Calculated properties

CsO3I (R3m, rhombohedral)
functional: r²SCAN
ρ_calc: 4.994 g/cm³
length of lattice vector a: 6.620 angstrom
average Cs-site bond length (12 nearest neighbors): 3.341 angstrom
measured: a = 6.605 Å; CsO3I (monoclinic): density 4.937 g/cm³ (293 K)

orthorhombic SrSnO3 (Pnma), +3.6% shear strain between [001] and [010]
functional: rigid-ion Morse (force field)
E(ε) − E(0): 4.833 meV atom⁻¹
shear stress: 3.209 GPa

BeCd6S7 (R3, rhombohedral)
functional: PBEsol
compression modulus: 66 GPa

Mg3CoO4 (Cmmm, orthorhombic)
functional: MACE-MPA-0 (machine-learned potential)
modulus of rigidity (Hill average): 84.11 GPa
isotropic Young's modulus in the Voigt–Reuss–Hill (VRH) scheme: 211.2 GPa
ν_H: 0.255
speed of sound (longitudinal, polycrystalline): 7.857 km s⁻¹
transverse sound velocity v_t of the polycrystalline aggregate: 4.503 km s⁻¹
elastic Debye temperature θ_D: 696.0 K

Co2Si (dicobalt silicide) (P63/mmc, hexagonal)
functional: PET-OMat-S (machine-learned potential)
average volume per atom: 11 Å³ per atom
measured: Co2Si (Pnma): volume 10.89 Å³/atom (diffraction)

Cs2PtSb2 (Cmcm, orthorhombic)
functional: revTPSS
enthalpy of formation: -0.5 eV/atom

Sr2MgTe3 (P-3m1, trigonal), P-3m1 ordered phase, 33% dissimilar pairs
functional: DD-r2SCANH
computed electronic band gap: 2.8 eV

Fe7Pt (Cmmm, orthorhombic), +1% (010) biaxial strain
functional: PBEsol
remark: doubtful
E(ε) − E(0): 2.805 meV atom⁻¹

LaCuGe (P-6m2), +1.5% biaxial strain in the (0001) plane
functional: WC
remark: without LO-TO splitting
highest Γ-point phonon frequency: 223 cm^-1

Nb3TaTi4 (P4/mmm, tetragonal)
functional: PBEsol
average volume per atom: 17 Å³ per atom

CaRuC (P4/nmm, tetragonal), under 4.5 GPa
functional: PBEsol
density of electronic states g(E) within roughly 0.2 eV on either side of the Fermi level: 0.509 states/eV per atom

Cu3CoPt2Ni2 (Pmmm, orthorhombic)
functional: PET-OMat-S (machine-learned potential)
modulus of rigidity (Hill average): 67.79 GPa
isotropic Young's modulus in the Voigt–Reuss–Hill (VRH) scheme: 180.7 GPa
ν_H: 0.333
speed of sound (longitudinal, polycrystalline): 4.636 km s⁻¹
transverse sound velocity v_t of the polycrystalline aggregate: 2.322 km s⁻¹
elastic Debye temperature θ_D: 334.1 K

ScInGaCoO6 (R3, rhombohedral)
functional: PBEsol
enthalpy of formation: -2.0 eV/atom

Sr2Zr3O8 (C2/m, monoclinic), under 8 GPa
functional: HSE06
electron effective mass: 1.14 m_e

Cr8Ni (I4/mmm)
functional: PBEsol
min. optical phonon freq. at Γ (imag. as negative): 123.8 cm^-1

Hf3ZrC3N (Amm2)
functional: MN12-SX
computed electronic band gap: 0.0 eV

Ni3Co3Ga2 (Pmmm, orthorhombic), +1.2% (001) biaxial strain
functional: PBEsol
density of electronic states g(E) within roughly 0.2 eV on either side of the Fermi level: 1.104 states/eV per atom
spin polarisation near the Fermi level: -73.52 %
max. atomic spin moment m_s: 1.457 Bohr magnetons
E(ε) − E(0): 1.842 meV atom⁻¹
average in-plane normal stress (+ tensile, − compressive): 2.121 GPa

BaGaO3 (Pm-3m, cubic)
functional: LDA
ν_H: 0.353
speed of sound (longitudinal, polycrystalline): 5.642 km s⁻¹
transverse sound velocity v_t of the polycrystalline aggregate: 2.692 km s⁻¹
elastic Debye temperature θ_D: 390.9 K

Co4Pd3Ni3 (P3m1), +2% uniaxial strain along [11-20]
functional: PBEsol
computed electronic band gap: 0.0 eV

CaCdOS (P63mc, hexagonal)
functional: PBEsol+D3(BJ)
elastic Debye temperature θ_D: 329.2 K

Lu4AsTe3 (Cmmm, orthorhombic), under 0.5 GPa
functional: PET-OMAD-S (machine-learned potential)
average volume per atom: 26 Å³ per atom

CsRbAg6Te4 (C2/m, monoclinic)
functional: HSE06
shortest bond length from Ag to its first coordination sphere: 2.667 angstrom
maximum distance from Ag to its first-shell neighbors: 3.103 angstrom

NbCo6Ag5 (Cmmm)
functional: HSE06
density of electronic states g(E) within roughly 0.4 eV on either side of the Fermi level: 0.356 states/eV per atom
spin polarisation near the Fermi level: -8.70 %
max. atomic spin moment m_s: 2.049 Bohr magnetons

Fe2Ir4GaAl (P4/mmm, tetragonal)
functional: PBEsol
average volume per atom: 13 Å³ per atom